DFT results

Hf2WPd (P4/mmm, No. 123), under uniaxial strain of +4.5% in the [110] direction, other dimensions fixed | rev-vdW-DF2 | density of states within about 0.2 eV of the Fermi level: 0.740 states/eV per atom | mean Fermi velocity: 4.113 10⁵ m/s | energy relative to the unstrained cell: 28.03 meV/atom | uniaxial stress, positive in tension: 10.23 GPa
AgF2 (P2_1/c, No. 14), (001) plane strained biaxially by +1%, remaining dimensions unchanged | HSE06 | lowest optical phonon at the zone centre (negative if imaginary): -400.3 cm⁻¹
MgSi2O5 (Cmcm, No. 63) | DD-RSH-CAM+SOC | calculated smallest direct gap: 9.104 eV
chalcopyrite BeSiAs2 (I-42d, No. 122) | PBEsol+D3(BJ) | volume: 18.3 Å³ per atom
LiIrGa2 (Fm-3m) | GGA-PBEsol | electron-phonon coupling constant λ: 0.813 | electrons' mean free path at 300 K: 5.231 nm; vs expt.: electron–phonon coupling constant = 0.57 (polycrystal, by McMillan's formula, inverted McMillan formula from Tc and the Debye temperature)
HgCd3SeTe3 (R3m) | r²SCAN+SOC (remark: doubtful: it includes the strain energy of another functional's geometry) | formation energy: -0.49 eV per atom
Au2GeSiS4 (Fmm2) | SOGGA (remark: doubtful) | mean electronic relative permittivity: 11.13 | long-wavelength refractive index (mean over directions): 3.336
SrAu2MgSn (I-4m2, No. 119) | r²SCAN+SOC | density of states within about 0.2 eV of the Fermi level: 0.523 states/eV per atom
Ti3CuAl2 (P4/mmm, No. 123) | GGA-PBEsol | formation energy: -0.31 eV per atom
YAl3O6 (R3, No. 146), under uniaxial strain of +0.75% in the [0001] direction | r²SCAN | volume: 9.6 Å³ per atom
In4Al2NSb5 (Pm) | WC (remark: doubtful: it includes the strain energy of another functional's geometry) | formation energy: 0.04 eV per atom
MgCd4Se3Te2 (R3m) | TASK | calculated band gap: 1.65 eV
CaAg2Ga3 (P6/mmm, No. 191) | GGA-PBEsol | resistivity times mean free path, ρλ (along c): 12.39 10⁻¹⁶ Ω m²
TlInS (Cmcm, No. 63) | PET-OMAD-S (machine-learned potential) | lowest optical phonon at the zone centre (negative if imaginary): 29.81 cm⁻¹
BaSrGa2Sn2 (P4mm, No. 99) | LDA | calculated band gap: 0.00 eV
TaMoCN (Pmn2_1, No. 31) | r²SCAN | density: 12.05 g/cm³ | mean distance to the nearest neighbour: 2.166 Å | lattice constant a: 2.951 Å | lattice constant b: 5.548 Å | lattice constant c: 5.098 Å | mean distance from the Mo site to its 6 nearest neighbours: 2.167 Å